orthorhombic Ti2MoSn in Cmcm, No. 63 by PET-OMat-S (machine-learned potential) (remark: without LO-TO splitting) → highest zone-center phonon 295 cm⁻¹
Nb2Mo3 in C2/m by PET-OMat-S (machine-learned potential) (remark: without LO-TO splitting) → highest zone-center phonon 239 cm⁻¹
MgZn7S6Se2 in P3m1 by DFT (r2SCAN) (remark: without LO-TO splitting) → highest zone-center phonon 401 cm⁻¹
trigonal CdHg2S3 in P3m1, No. 156 by DFT (PBEsol) (remark: without LO-TO splitting) → highest zone-center phonon 283 cm⁻¹
HgCd3S2Te2 in P3m1 by DFT (PBEsol) (remark: without LO-TO splitting) → highest zone-center phonon 274 cm⁻¹
27R-SiC in R3m, No. 160, uniaxial strain ε = +3% along [1-100] by hybrid DFT (HSE06) (remark: without LO-TO splitting) → highest zone-center phonon 968 cm⁻¹; vs lab value: unstrained SiC (3-layer polytype, F-43m): highest zone-centre phonon = 795 cm⁻¹ (Raman)
PbGeP2 in I-42d by DFT (PBEsol) (remark: without LO-TO splitting) → highest zone-center phonon 373 cm⁻¹
rhombohedral Cu2PbCl6 in R3, No. 146 by rVV10 (remark: without LO-TO splitting) → highest zone-center phonon 298 cm⁻¹
A15 Zr3Sn in Pm-3n, No. 223 by PET-OMAD-S (machine-learned potential) (remark: without LO-TO splitting) → highest zone-center phonon 204 cm⁻¹
Rb2SCl6 in Fm-3m by r2SCAN+D4 (remark: without LO-TO splitting) → highest zone-center phonon 344 cm⁻¹
MgCd4O5 in I4/m by DFT (r2SCAN) (remark: without LO-TO splitting) → highest zone-center phonon 443 cm⁻¹
half-Heusler ScRhTe by DFT (r2SCAN) (remark: without LO-TO splitting) → highest zone-center phonon 224 cm⁻¹